silver gallium telluride (AgGaTe₂) (I4̄2d, No. 122); DFT-PBEsol; atomic volume: 29.8 Å³ per atom [lab value: volume 29.51 Å³/atom (diffraction)]
O2 Pb1 Sn1 Sr6 (Fm3̄m, No. 225); PET-OMAD-S (machine-learned potential); atomic volume: 26.6 Å³ per atom
ordered Hg₀.₅Zn₀.₅S₀.₅Te₀.₅ (R3m, No. 160); DFT-PBEsol; atomic volume: 26.6 Å³ per atom
Au2 Sc1 (I4/mmm, No. 139); optB86b-vdW; atomic volume: 18.2 Å³ per atom
As1 B3 N2 (I4̄m2, No. 119); GFN1-xTB (tight binding); atomic volume: 8.2 Å³ per atom
antifluorite sodium sulfide (Fm3̄m, No. 225), ε_biax = +1% in the (001) plane; DFT-PBEsol; atomic volume: 23.2 Å³ per atom [lab value: unstrained Na2S (Fm-3m): volume 23.39 Å³/atom (diffraction)]
Al1 As1 Ga2 P2 (Cm, No. 8); vdW-DF; atomic volume: 22.9 Å³ per atom
rock salt titanium nitride (Fm3̄m, No. 225); DFT-PBE; atomic volume: 9.6 Å³ per atom [lab value: volume 9.51 Å³/atom (diffraction)]
Ga2 Li1 Pd1 (Fm3̄m, No. 225); DFT (LDA); atomic volume: 13.7 Å³ per atom [lab value: volume 13.87 Å³/atom (diffraction)]
La3YS4 (Pm-3m); DFT-PBEsol; atomic volume: 23.5 Å³ per atom
zinc-blende AlAs (F-43m); GFN1-xTB (tight binding); atomic volume: 21.7 Å³ per atom [lab value: volume 22.67 Å³/atom (diffraction)]
rhodium aluminide (RhAl) (P6₃/mmc, No. 194); PW91; atomic volume: 14.3 Å³ per atom
TiSi2C3 (I-4m2); DFT-PBEsol; atomic volume: 11.2 Å³ per atom
rock-salt NbC (Fm-3m); DFT-PBE; atomic volume: 11.3 Å³ per atom [lab value: volume 11.16 Å³/atom (diffraction)]
ordered Ga₀.₅Al₀.₅Sb (P4̄m2, No. 115), at 4 GPa; DFT-PBEsol; atomic volume: 27.1 Å³ per atom
Br3 Cs1 Hg1 (Pm3̄m, No. 221); DFT-PBEsol; atomic volume: 34.0 Å³ per atom [lab value: volume 38.42 Å³/atom (diffraction)]
Cu1 Ir1 Mo2 (Pmm2, No. 25); PET-OMat-S (machine-learned potential); atomic volume: 14.5 Å³ per atom
AlB2-type zirconium diboride, +0.8% uniaxial deformation along [112̄0]; DFT-PBE; atomic volume: 10.3 Å³ per atom [lab value: unstrained ZrB2 (P6/mmm): volume 10.18 Å³/atom (diffraction)]
ordered Zn₀.₅Hg₀.₅Se (P4̄m2, No. 115); Stillinger-Weber (force field); atomic volume: 25.3 Å³ per atom
cubic ReO3 (Pm-3m), -1.5% uniaxial strain along [110]; PET-OMAD-S (machine-learned potential); atomic volume: 13.1 Å³ per atom [lab value: unstrained ReO3 (Pm-3m): volume 13.02 Å³/atom (diffraction)]
fcc copper, at 6 GPa; DFT-PBE; atomic volume: 11.6 Å³ per atom [lab value: Cu (Fm-3m) at ambient pressure: volume 11.58 Å³/atom (diffraction)]
K4Cl3F (Pm-3m); DFT-PBE; atomic volume: 30.1 Å³ per atom
zinc blende ZnSe (F4̄3m, No. 216), at 2 GPa; PET-OMAD-S (machine-learned potential); atomic volume: 21.7 Å³ per atom [lab value: ZnSe (F-43m) at ambient pressure: volume 22.55 Å³/atom (diffraction)]
Pt (Fm-3m), at 5 GPa; EAM (force field); atomic volume: 14.8 Å³ per atom [lab value: Pt (Fm-3m) at ambient pressure: volume 15.08 Å³/atom (diffraction)]
Ta3 Ti1 (Cmmm, No. 65); DFT-PBEsol; atomic volume: 17.4 Å³ per atom
rutile tin dioxide, at 8 GPa; LAK; atomic volume: 11.8 Å³ per atom [lab value: SnO2 (P42/mnm) at ambient pressure: volume 11.92 Å³/atom (diffraction)]
zinc blende boron phosphide; DFT-PBE; atomic volume: 11.8 Å³ per atom [lab value: volume 11.77 Å³/atom (diffraction)]
lithium calcium silicate (Li₂CaSiO₄) (I4̄2m, No. 121); PET-OMAD-S (machine-learned potential); atomic volume: 10.2 Å³ per atom [lab value: volume 10.33 Å³/atom (diffraction)]
cubic rubidium selenide, ε_biax = -1.2% in the (001) plane; DFT-PBEsol; atomic volume: 41.2 Å³ per atom [lab value: unstrained Rb2Se (Fm-3m): volume 42.97 Å³/atom (diffraction)]
C1 Mo2 Si1 (P6̄m2, No. 187); DFT (LDA); atomic volume: 12.1 Å³ per atom
antifluorite sodium selenide, ε_biax = +1% in the (110) plane; PET-OMat-S (machine-learned potential); atomic volume: 27.2 Å³ per atom [lab value: unstrained Na2Se (Fm-3m): volume 26.31 Å³/atom (diffraction)]
In3 Sn1 (I4/mmm, No. 139); PET-OMat-S (machine-learned potential); atomic volume: 27.7 Å³ per atom